{"formula": "Sn2SSe2Te", "sg": "No. 156", "case": "As substitutional on Te, at a (0001) biaxial strain of -1% (ordered structure's axes), site fraction 1/4", "xc": "PBE+D3(BJ)", "lattice parameter a [Å]": 3.816, "c-axis lattice parameter [Å]": 12.09, "mean dopant-site bond length (CN = 3) [Å]": 2.718, "relative change in volume per atom [%]": -0.627}
{"formula": "SrPbHf2O6", "sg": "No. 121", "case": "vanadium substitutional on Hf, 1/8 substitution", "xc": "GGA-PBEsol", "lattice parameter a [Å]": 5.692, "c-axis lattice parameter [Å]": 8.242, "mean dopant-site bond length (CN = 6) [Å]": 1.961, "relative change in volume per atom [%]": -1.974}
{"formula": "Hf2ZrNb2S10", "sg": "No. 8", "xc": "PBE+D3(BJ)", "lattice parameter a [Å]": 30.29, "b-axis lattice constant [Å]": 3.491, "c-axis lattice parameter [Å]": 5.726, "ρ [g/cm3]": 5.236, "mean nearest-neighbour (NN) spacing [Å]": 2.499, "lattice angle β of the conventional cell [degrees]": 90.14}
{"formula": "RhCoAl2", "sg": "No. 123", "case": "Mn substitutional on Rh, 1/8 substitution", "xc": "GGA-PBE", "lattice parameter a [Å]": 4.134, "c-axis lattice parameter [Å]": 2.939, "mean dopant-site bond length (CN = 8) [Å]": 2.480, "relative change in volume per atom [%]": -0.795}
{"formula": "MnNi2TiO6", "sg": "No. 146", "case": "Pb substitutional on Ni (site 1 of 2), 1/8 substitution", "xc": "GGA-PBEsol", "lattice parameter a [Å]": 4.984, "c-axis lattice parameter [Å]": 13.70, "mean dopant-site bond length (CN = 6) [Å]": 2.323, "relative change in volume per atom [%]": 4.639}
{"formula": "SiGe", "sg": "No. 36", "case": "Ga substitutional on Si, biaxial ε∥ = +2.4% on (10-10), 6.25% Ga", "xc": "GGA-PBEsol", "lattice parameter a [Å]": 4.007, "b-axis lattice constant [Å]": 6.684, "c-axis lattice parameter [Å]": 6.618, "mean dopant-site bond length (CN = 4) [Å]": 2.462, "relative change in volume per atom [%]": -0.363}
{"formula": "BiSbSe2Te", "case": "2D slab", "xc": "GGA-PBEsol", "lattice parameter a [Å]": 4.136, "vertical distance between the top and bottom atoms [Å]": 7.190}
{"formula": "InGa2NAs2", "sg": "No. 156", "xc": "GGA-PBEsol", "lattice parameter a [Å]": 3.843, "c-axis lattice parameter [Å]": 9.440}
{"formula": "Ge5C", "sg": "No. 119", "case": "In substitutional on C, 1/5 substitution", "xc": "r2SCAN meta-GGA", "lattice parameter a [Å]": 3.837, "c-axis lattice parameter [Å]": 16.15, "mean dopant-site bond length (CN = 4) [Å]": 2.661, "relative change in volume per atom [%]": 4.955}
{"formula": "YTaGa2As2", "sg": "No. 22", "xc": "GGA-PBEsol", "lattice parameter a [Å]": 5.216, "b-axis lattice constant [Å]": 8.944, "c-axis lattice parameter [Å]": 9.170, "ρ [g/cm3]": 8.681, "mean nearest-neighbour (NN) spacing [Å]": 2.727, "average distance between Y and its 10 nearest neighbours [Å]": 2.900}
{"formula": "HfZr3O8", "sg": "Amm2", "xc": "r2SCAN meta-GGA", "lattice parameter a [Å]": 3.593, "b-axis lattice constant [Å]": 7.183, "c-axis lattice parameter [Å]": 10.43}
{"formula": "MnP-type NiGe", "xc": "GGA-PBE", "lattice parameter a [Å]": 5.392, "b-axis lattice constant [Å]": 3.481, "c-axis lattice parameter [Å]": 5.836, "ρ [g/cm3]": 7.963, "mean nearest-neighbour (NN) spacing [Å]": 2.352, "minimum nearest-neighbour distance [Å]": 2.352, "experiment": "a = 5.381, b = 3.428, c = 5.811 Å (on the paper's own axes)"}
{"formula": "GaAlO3", "sg": "R32", "case": "Zr substituting for Al, 1 in 8", "xc": "GGA-PBE", "lattice parameter a [Å]": 5.020, "c-axis lattice parameter [Å]": 13.54, "mean dopant-site bond length (CN = 6) [Å]": 2.104, "relative change in volume per atom [%]": 4.594}
{"formula": "L12 Fe3Pd", "sg": "Pm-3m", "xc": "GGA-PBE", "lattice parameter a [Å]": 3.737, "ρ [g/cm3]": 8.716, "mean nearest-neighbour (NN) spacing [Å]": 2.643, "minimum nearest-neighbour distance [Å]": 2.643, "experiment": "a = 3.818 Å (diffraction)"}
{"formula": "beta-WP2", "case": "S substitutional on P (4-fold site), 1/24 substitution", "xc": "GGA-PBEsol", "lattice parameter a [Å]": 3.149, "b-axis lattice constant [Å]": 11.14, "c-axis lattice parameter [Å]": 4.953, "mean dopant–nearest-neighbour distance [Å]": 2.163, "relative change in volume per atom [%]": 0.003}
{"formula": "HfTi3Si8", "sg": "No. 21", "case": "Mg substitutional on Ti (site 2 of 2), 1/6 substitution", "xc": "DFT-LDA", "lattice parameter a [Å]": 8.266, "b-axis lattice constant [Å]": 8.628, "c-axis lattice parameter [Å]": 4.800, "mean dopant-site bond length (CN = 10) [Å]": 2.787, "relative change in volume per atom [%]": 1.733}
{"formula": "TiMoS3Te", "sg": "No. 156", "xc": "PBE+D3(BJ)", "lattice parameter a [Å]": 3.316, "c-axis lattice parameter [Å]": 12.08}
{"formula": "Sr2TiRuO6", "sg": "No. 123", "xc": "r2SCAN meta-GGA", "lattice parameter a [Å]": 5.572, "c-axis lattice parameter [Å]": 3.867}
{"formula": "GeS", "sg": "R3m", "case": "Sb substituting for S, under -3% of biaxial strain in the (0001) plane, 25% Sb", "xc": "GGA-PBE", "lattice parameter a [Å]": 3.684, "mean dopant-site bond length (CN = 3) [Å]": 2.743, "relative change in volume per atom [%]": 12.23}
{"formula": "B2 YAu", "xc": "GGA-PBE", "lattice parameter a [Å]": 3.603, "ρ [g/cm3]": 10.15, "mean nearest-neighbour (NN) spacing [Å]": 3.121, "minimum nearest-neighbour distance [Å]": 3.121, "experiment": "a = 3.559 Å (diffraction)"}
{"formula": "enargite (Cu3AsS4)", "case": "Pd substitutional on Cu (site 1 of 2), 1/12 substitution", "xc": "GGA-PBE", "lattice parameter a [Å]": 7.520, "b-axis lattice constant [Å]": 6.456, "c-axis lattice parameter [Å]": 6.225, "mean dopant-site bond length (CN = 4) [Å]": 2.368, "relative change in volume per atom [%]": 0.993}
{"formula": "Ca3CTe", "sg": "Pm-3m", "case": "As substituting for Te, 12.5% As", "xc": "GGA-PBE", "lattice parameter a [Å]": 5.004, "mean dopant-site bond length (CN = 12) [Å]": 3.455, "relative change in volume per atom [%]": -1.158}
{"formula": "antifluorite Li2S", "case": "Cd substitutional on Li, 1/32 substitution", "xc": "GGA-PBE", "lattice parameter a [Å]": 5.758, "mean dopant-site bond length (CN = 4) [Å]": 2.729, "relative change in volume per atom [%]": 3.064}
{"formula": "RbBr", "sg": "No. 221", "xc": "DFT-LDA", "lattice parameter a [Å]": 3.972, "ρ [g/cm3]": 4.381, "mean nearest-neighbour (NN) spacing [Å]": 3.440, "minimum nearest-neighbour distance [Å]": 3.440, "experiment": "RbBr (cubic, Fm-3m): density 3.35 g/cm³ (298 K)"}
{"formula": "In2Ga2S3Se", "sg": "No. 156", "case": "Zn substitutional on In (next to 1 In and 3 Se), biaxial ε∥ = +1.5% on (0001), doping level 1/8", "xc": "PBE+D3(BJ)", "lattice parameter a [Å]": 3.821, "c-axis lattice parameter [Å]": 15.55, "mean dopant-site bond length (CN = 4) [Å]": 2.487, "relative change in volume per atom [%]": -2.401}
{"formula": "W2SSeTe2", "sg": "No. 156", "case": "Sb substitutional on Te (site 1 of 2), 1/8 substitution", "xc": "r2SCAN+rVV10", "lattice parameter a [Å]": 3.396, "c-axis lattice parameter [Å]": 13.36, "mean dopant-site bond length (CN = 3) [Å]": 2.773, "relative change in volume per atom [%]": -0.172}
{"formula": "Hg2AsI", "sg": "No. 160", "xc": "DFT-LDA", "lattice parameter a [Å]": 4.436, "c-axis lattice parameter [Å]": 22.33, "ρ [g/cm3]": 7.892, "mean nearest-neighbour (NN) spacing [Å]": 2.639, "minimum nearest-neighbour distance [Å]": 2.503}
{"formula": "TaWSi4", "sg": "No. 12", "case": "Ti substitutional on Ta, 1/6 substitution", "xc": "GGA-PBE", "lattice parameter a [Å]": 8.658, "b-axis lattice constant [Å]": 3.249, "c-axis lattice parameter [Å]": 6.514, "mean dopant-site bond length (CN = 10) [Å]": 2.659, "relative change in volume per atom [%]": -0.293}
{"formula": "MgGa3", "sg": "No. 194", "case": "Al substitutional on Mg, 1/6 substitution", "xc": "r2SCAN meta-GGA", "lattice parameter a [Å]": 5.828, "mean dopant-site bond length (CN = 12) [Å]": 2.902, "relative change in volume per atom [%]": -0.336}
{"formula": "Hg2SeTe", "sg": "No. 160", "xc": "GGA-PBEsol", "lattice parameter a [Å]": 4.481, "c-axis lattice parameter [Å]": 21.93, "ρ [g/cm3]": 7.937, "mean nearest-neighbour (NN) spacing [Å]": 2.700, "minimum nearest-neighbour distance [Å]": 2.652}
{"formula": "Nb", "case": "substitutional Li, 1/32 substitution", "xc": "DFT-LDA", "lattice parameter a [Å]": 3.241, "mean dopant-site bond length (CN = 8) [Å]": 2.783, "relative change in volume per atom [%]": -0.676}
{"formula": "rhombohedral graphite (C)", "xc": "rev-vdW-DF2", "lattice parameter a [Å]": 2.466, "c-axis lattice parameter [Å]": 9.892, "ρ [g/cm3]": 2.298, "mean nearest-neighbour (NN) spacing [Å]": 1.424, "mean interlayer spacing ⟨d⟩ [Å]": 3.297, "experiment": "a = 2.46, c = 10.06 Å (graphite, rhombohedral); C (phase not stated): density 3.52 g/cm³ (denser of two forms listed)"}